Calculated properties

Formula  Symmetry  System  Theory  Atomic volume [Å3/atom]  observed
MgAgCl3  R-3  +4.5% biaxial strain in the (0001) plane  DFT-LDA  21  -
Ba2Au2Ag2Sn3Ge  C2  -  DFT (PBEsol)  25  -
RbAg2RhF6  R-3  -  DFT (PBEsol)  16  -
Sn2ZnO2Cl2  C2/m  -  r2SCAN+rVV10  19  -
WPtCd  P4/nmm  +3% biaxial strain in the (001) plane  HSE06 hybrid DFT  17  -
TiMo2  Cmcm  -  r2SCAN meta-GGA  16  -
Y2InS  R-3m  -  r2SCAN+rVV10  25  -
BaZrO3  I4/mcm  +3% (001) biaxial strain  r2SCAN-L  16  unstrained BaZrO3 (Pm-3m): volume 14.73 Å³/atom (diffraction)
CsRbAl2S4  C2  -  MACE-MPA-0 (machine-learned potential)  31  -
TiPd2Cu  I4/mmm  -  DFT (PBEsol)  14  -
YInSe3  P3m1  -  MACE-MPA-0+D3(BJ) (machine-learned potential)  29  -
BaSiN2  Cmce  -  MACE-MPA-0 (machine-learned potential)  16  volume 15.09 Å³/atom (150 K, diffraction)